According to GGA-PBE, cobalt antimony sulfide (CoSbS) (#198) (uniaxial [001] strain of -1.5%) has a mass per unit volume of 7.154 g/cm^3, a mean nearest-neighbor separation of 2.372 Å, a shortest Sb nearest-neighbour distance of 2.507 Å, a distance from Sb to its farthest first-shell neighbor of 2.536 Å and an average transverse strain of 0.247 %. In the lab, CoSbS (ullmannite type, P213) shows a density of 7.08 g/cm³ (298 K, high-pressure modification, X-ray density).
According to PBE+D3(BJ), YF3 (Immm) has a mass per unit volume of 4.078 g/cm^3, a mean nearest-neighbor separation of 2.247 Å, a cell parameter a of 3.915 Å, a b lattice parameter of 5.462 Å, a length of lattice vector c of 11.11 Å and an avg. NN distance at the F site (2 neighbors) of 2.275 Å. When YF3 (Pnma) is measured, the density is 5.07 g/cm³.
At the r²SCAN level, Pb5Ge7 (C2) shows a mass per unit volume of 8.221 g/cm^3, a mean nearest-neighbor separation of 2.736 Å, a cell parameter a of 9.447 Å, a b lattice parameter of 9.364 Å, a length of lattice vector c of 7.060 Å and a conventional-cell β of 92.36 deg.
According to r²SCAN, Hf3SnO8 (Immm) has a mass per unit volume of 8.681 g/cm^3, a mean nearest-neighbor separation of 2.075 Å, a cell parameter a of 6.434 Å, a b lattice parameter of 6.803 Å, a length of lattice vector c of 6.837 Å and an avg. NN distance at the Hf site (6 neighbors) of 2.088 Å.
According to GGA-PBEsol, HgK4As2 (#166) has a mass per unit volume of 3.223 g/cm^3, a mean nearest-neighbor separation of 2.980 Å, a cell parameter a of 5.713 Å, a length of lattice vector c of 27.71 Å and an avg. NN distance at the Hg site (2 neighbors) of 2.487 Å. Measurements on it find a = 5.763, c = 27.696 Å (diffraction).
According to GGA-PBE, GaInAs2 (#166) has a mass per unit volume of 6.409 g/cm^3, a mean nearest-neighbor separation of 2.748 Å, a cell parameter a of 3.945 Å, a length of lattice vector c of 19.29 Å and an avg. NN distance at the As site (6 neighbors) of 2.790 Å.
At the LDA level, TiO2 (Fd-3m) (+0.75% biaxial strain in the (001) plane) shows a mass per unit volume of 1.856 g/cm^3, a mean nearest-neighbor separation of 1.797 Å, a shortest O nearest-neighbour distance of 1.797 Å, a distance from O to its farthest first-shell neighbor of 1.797 Å and an εzz (z normal to the (001) plane) of -1.197 %. Experiment gives unstrained TiO2 (rutile, P42/mnm) a density of 4.3 g/cm³ (298 K).
At the GGA-PBEsol level, SnNiAg2 (#216) (uniaxial [001] strain of -1%) shows a mass per unit volume of 10.17 g/cm^3, a mean nearest-neighbor separation of 2.752 Å, a shortest Sn nearest-neighbour distance of 2.752 Å, a distance from Sn to its farthest first-shell neighbor of 2.752 Å and an average transverse strain of 0.476 %.
According to GGA-PBEsol, NiTaSi (#216) has a mass per unit volume of 10.07 g/cm^3, a mean nearest-neighbor separation of 2.430 Å, a cell parameter a of 5.611 Å and an avg. NN distance at the Ta site (4 neighbors) of 2.430 Å.
At the GGA-PBE level, magnesium orthosilicate (Mg2SiO4) (#139) shows a mass per unit volume of 3.563 g/cm^3, a mean nearest-neighbor separation of 1.820 Å, a cell parameter a of 3.498 Å, a length of lattice vector c of 10.72 Å and an avg. NN distance at the Mg site (9 neighbors) of 2.376 Å. In experiments on Mg2SiO4 (orthorhombic, Pnma), the density is 3.21 g/cm³ (298 K).
According to GGA-PBEsol, L10 NiFe (#123) has a mass per unit volume of 8.824 g/cm^3, a mean nearest-neighbor separation of 2.473 Å, a cell parameter a of 2.473 Å, a length of lattice vector c of 3.525 Å and a shortest distance between nickel and a neighbouring atom of 2.473 Å. Experimentally, it has a = 2.533, c = 3.582 Å (tetrataenite, tetraauricupride type, primitive tetragonal cell, Z=1). Experimentally, NiFe (tetrataenite, P4/mmm) has a density of 8.28 g/cm³.
According to GGA-PBE, KLiO (P63/mmc) has a mass per unit volume of 2.402 g/cm^3, a mean nearest-neighbor separation of 2.291 Å, a cell parameter a of 3.464 Å, a length of lattice vector c of 8.255 Å and an avg. NN distance at the K site (12 neighbors) of 2.874 Å.
According to GGA-PBEsol, Ga3PNSb (#8) has a mass per unit volume of 5.494 g/cm^3, a mean nearest-neighbor separation of 2.151 Å, a cell parameter a of 12.56 Å, a b lattice parameter of 3.726 Å, a length of lattice vector c of 5.361 Å and a conventional-cell β of 115.1 deg.
At the LDA level, SnGe6C (#156) shows a mass per unit volume of 5.639 g/cm^3, a mean nearest-neighbor separation of 2.289 Å, a cell parameter a of 3.867 Å, a length of lattice vector c of 12.88 Å and an avg. NN distance at the C site (4 neighbors) of 2.212 Å.
At the GGA-PBE level, Hg6PbSe7 (#160) shows a mass per unit volume of 7.253 g/cm^3, a mean nearest-neighbor separation of 2.731 Å, a cell parameter a of 4.452 Å, a length of lattice vector c of 78.59 Å and a mean first-shell distance at the Se site of 2.742 Å.
At the GGA-PBE level, SiSn (Pmma) shows a mass per unit volume of 4.403 g/cm^3, a mean nearest-neighbor separation of 2.540 Å, a cell parameter a of 4.215 Å, a b lattice parameter of 4.297 Å, a length of lattice vector c of 6.113 Å and an avg. NN distance at the Sn site (4 neighbors) of 2.710 Å.
At the GGA-PBEsol level, CdPb4Se5 (#139) shows a mass per unit volume of 8.110 g/cm^3, a mean nearest-neighbor separation of 2.893 Å, a cell parameter a of 4.279 Å, a length of lattice vector c of 29.88 Å and an avg. NN distance at the Cd site (6 neighbors) of 2.938 Å.
According to GGA-PBE, MnPBr (Pca21) (spins alternating (001) planes) has a mass per unit volume of 5.184 g/cm^3 and a mean nearest-neighbor separation of 2.388 Å.
At the GGA-PBEsol level, hexagonal barium iodide shows a mass per unit volume of 5.417 g/cm^3, a mean nearest-neighbor separation of 3.502 Å, a cell parameter a of 9.036 Å, a length of lattice vector c of 5.087 Å and a mean first-shell distance at the I site of 3.779 Å. When it is measured, a = 9.147, c = 5.173 Å (anti-Fe2P type, powder, high-pressure form). When BaI2 (Pnma) is measured, the density is 5.1 g/cm³ (298 K).
According to r²SCAN, GeSi (#225) has a mass per unit volume of 4.750 g/cm^3, a mean nearest-neighbor separation of 2.601 Å, a cell parameter a of 5.203 Å and an avg. NN distance at the Si site (6 neighbors) of 2.601 Å.
At the GGA-PBEsol level, Ca2TiTaO6 (P4/mmm) shows a mass per unit volume of 5.554 g/cm^3, a mean nearest-neighbor separation of 2.089 Å, a cell parameter a of 3.924 Å, a length of lattice vector c of 7.863 Å and an avg. NN distance at the Ca site (12 neighbors) of 2.783 Å.
At the GGA-PBEsol level, half-Heusler NiTiSi shows a mass per unit volume of 5.326 g/cm^3, a mean nearest-neighbor separation of 2.389 Å, a cell parameter a of 5.517 Å and an avg. NN distance at the Ti site (4 neighbors) of 2.389 Å.
At the rev-vdW-DF2 level, WSbI (P-6m2) shows a mass per unit volume of 9.891 g/cm^3, a mean nearest-neighbor separation of 2.809 Å, a cell parameter a of 3.371 Å, a length of lattice vector c of 14.75 Å and an avg. NN distance at the Sb site (3 neighbors) of 2.795 Å.
According to GGA-PBE, Ta3ZrSi4 (#25) has a mass per unit volume of 9.321 g/cm^3, a mean nearest-neighbor separation of 2.661 Å, a cell parameter a of 3.431 Å, a b lattice parameter of 7.907 Å, a length of lattice vector c of 4.902 Å and a mean first-shell distance at the Ta site of 2.880 Å.
According to GGA-PBEsol, chalcopyrite copper gallium telluride has a mass per unit volume of 6.017 g/cm^3, a mean nearest-neighbor separation of 2.567 Å, a cell parameter a of 5.988 Å, a length of lattice vector c of 11.96 Å and an avg. NN distance at the Te site (4 neighbors) of 2.593 Å. Experimentally, it has a density of 5.99 g/cm³ (chalcopyrite) and a = 6.013, c = 11.93 Å (chalcopyrite, 298 K).
At the GGA-PBE level, LiAg2AsO4 (I-42m) shows a mass per unit volume of 5.428 g/cm^3, a mean nearest-neighbor separation of 1.959 Å, a cell parameter a of 6.287 Å, a length of lattice vector c of 5.597 Å and an avg. NN distance at the Li site (8 neighbors) of 2.602 Å.
According to GGA-PBEsol, RuWN2 (#9) has a mass per unit volume of 12.54 g/cm^3, a mean nearest-neighbor separation of 2.030 Å, a cell parameter a of 6.121 Å, a b lattice parameter of 9.783 Å, a length of lattice vector c of 5.653 Å and a conventional-cell β of 101.6 deg.
At the GGA-PBE level, c-hafnium oxide shows a mass per unit volume of 10.67 g/cm^3, a mean nearest-neighbor separation of 2.199 Å, a cell parameter a of 5.079 Å and an avg. NN distance at the Hf site (8 neighbors) of 2.199 Å. In experiments on it, the density is 10.3 g/cm³ (fluorite, high-temperature phase) and a = 5.12 Å (fluorite).
At the GGA-PBE level, SnTiSi2O8 (#47) shows a mass per unit volume of 4.924 g/cm^3, a mean nearest-neighbor separation of 1.848 Å, a cell parameter a of 5.805 Å, a b lattice parameter of 6.306 Å and a length of lattice vector c of 6.462 Å.
According to GGA-PBEsol, Sr3BPO3 (#194) has a mass per unit volume of 3.928 g/cm^3, a mean nearest-neighbor separation of 2.035 Å, a cell parameter a of 5.232 Å, a length of lattice vector c of 12.58 Å and a mean first-shell distance at the Sr site of 2.558 Å. When it is measured, a = 5.259, c = 12.706 Å (diffraction).
At the r²SCAN level, SnSi2 (P6/mmm) shows a mass per unit volume of 4.779 g/cm^3, a mean nearest-neighbor separation of 2.634 Å, a cell parameter a of 4.112 Å and a shortest distance between tin and a neighbouring atom of 3.153 Å.
According to GGA-PBEsol, TeMoO6 (#99) has a mass per unit volume of 4.855 g/cm^3, a mean nearest-neighbor separation of 1.850 Å, a cell parameter a of 5.330 Å and a length of lattice vector c of 3.846 Å.